PBE run on CaAl2S4 in I-4, no. 82 finished: volume per atom = 23.8 Å³/atom
PBE run on LiCo6Ge6 in P6/mmm, no. 191 finished: net spin moment = 0.00 Bohr magnetons per atom
HSE06 run on Na3Co(BO3)2 in P-1, no. 2 finished: calculated E_gap = 2.52 eV
r2SCAN+U run on CuNiO(SO4) in C2/m, no. 12 finished: current spin polarization P (maximized over direction) = 0.0 %, maximum altermagnetic splitting ΔE_max = 0.00 eV, avg. altermagnetic splitting ΔE_avg = 0.000 eV, energy of the lowest non-altermagnetic order relative to the lowest altermagnetic order = -6.4 meV per magnetic atom
r2SCAN run on PdRuF6 in R-3, no. 148 finished: net spin moment = 0.00 Bohr magnetons per atom
r2SCAN+U run on PbFe3Ti4O12 in Im-3, no. 204 finished: net spin moment = 0.00 Bohr magnetons per atom
r2SCAN+U run on SrMnHf2O6 in Cmcm, no. 63 finished: formation energy per atom = -3.39 eV per atom
HSE06 run on PdPt2I6 in Pnnm, no. 58 finished: calculated minimum direct band gap = 1.63 eV
r2SCAN+rVV10 run on TlCuFe2S4 in Fmm2, no. 42 finished: net spin moment = 0.00 Bohr magnetons per atom
PBE run on GdNi in Pm-3m, no. 221 finished: density = 9.03 g/cm³, atomisation energy per atom = 4.56 eV per atom, Fermi-level density of states = 0.782 per eV per atom [measured: GdNi (CrB type, Cmcm): density 8705 kg/m³ (polycrystal)]
r2SCAN run on NaSi2BO6 in C2, no. 5 finished: electronic part of the relative permittivity (ε_el) = 2.38, frequency of the softest optical mode at the Brillouin-zone center = 43 cm⁻¹, highest phonon frequency at Γ with the non-analytical term correction = 1213 cm⁻¹
PBE run on high-temperature tetragonal NbO(PO4) finished: volume per atom = 12.7 Å³/atom [measured: NbO(PO4) (P4/n): volume 11.97 Å³/atom (298 K, diffraction)]
HSEsol run on SrI2 in Pbca, no. 61 finished: calculated E_gap = 4.90 eV
r2SCAN0 run on Cs3Ca2Br4Cl3 in I4/mmm finished: formation energy per atom = -2.41 eV per atom
r2SCAN run on La4Mn3O12 in R-3, no. 148 finished: formation energy per atom = -2.92 eV per atom
HSE06 run on pyrophanite (MnTiO3) in R-3, no. 148 finished: calculated minimum direct band gap = 3.76 eV, density = 4.63 g/cm³, energy above the convex hull of competing phases = -21 meV atom⁻¹ [measured: density 4.55 g/cm³ (hexagonal, 298 K)]
r2SCAN run on Bi2CoTcO6 in P2_1/c, no. 14 finished: max. atomic moment = 2.50 Bohr magnetons, μ_0M_s = 0.00 T, energy of the lowest non-ferromagnetic order relative to the ferromagnetic state = -47 meV per magnetic atom
r2SCAN run on CsRb2UF7 in P4/mbm, no. 127 (remark: the magnetic order is undecided) finished: max. atomic moment = 1.64 Bohr magnetons, μ_0M_s = 0.10 T
r2SCAN run on Ba2FeReO6 in P-6m2, no. 187 finished: volume per atom = 13.7 Å³/atom
PBE run on PrOI in P4/nmm finished: volume per atom = 29.6 Å³/atom [measured: volume 25.49 Å³/atom (diffraction)]
r2SCAN+D4 run on C3H5N3S2 in P1, no. 1 finished: calculated minimum direct band gap = 3.07 eV
r2SCAN run on NaMgAlF6 in Pc, no. 7 finished: compression modulus = 71 GPa
r2SCAN linear response, Monte Carlo run on KCoF4 in Cmcm, no. 63 finished: Néel temperature from linear-response theory = 216 K
r2SCAN run on RbAu3Sn2 in C2/c, no. 15 finished: net spin moment = 0.00 Bohr magnetons per atom